Computed values

Na3AgBr3I [Pm-3m]
functional: r2SCAN
volume: 27 Å³ per atom

tetragonal calcium tungsten oxide, +2% uniaxial strain along [001]
functional: PBEsol
volume: 13 Å³ per atom
measured: unstrained CaWO4 (I41/a): volume 13.03 Å³/atom (diffraction)

ordered AlAs0.5Sb0.5 [P3m1], at 1.5 GPa
functional: AM05
volume: 26 Å³ per atom

CoPt2Al4 [R-3m], +2.4% biaxial strain in the (0001) plane
functional: MACE-MPA-0 (machine-learned potential)
volume: 15 Å³ per atom

Na2LiAgAu2C6 [C2]
functional: PBEsol
volume: 19 Å³ per atom

LuInNb2O8 [Cm]
functional: r2SCAN
volume: 15 Å³ per atom

ordered TiPtGe0.5Si0.5 [R3m]
functional: LDA
volume: 17 Å³ per atom

Hf2ZnN [P6_3/mmc], at 4.5 GPa
functional: SCAN+rVV10
volume: 15 Å³ per atom

Ra2LaSbO6 [R-3]
functional: PET-MAD-S 1.6 (machine-learned potential)
volume: 17 Å³ per atom

TaNb2Co6Cu3 [Immm]
functional: vdW-DF3-opt1
volume: 12 Å³ per atom

SnBi2Se2Te2 [R3m]
functional: r2SCAN+rVV10
volume: 31 Å³ per atom

MgHgZn3Se5 [R3m]
functional: HSE06
volume: 25 Å³ per atom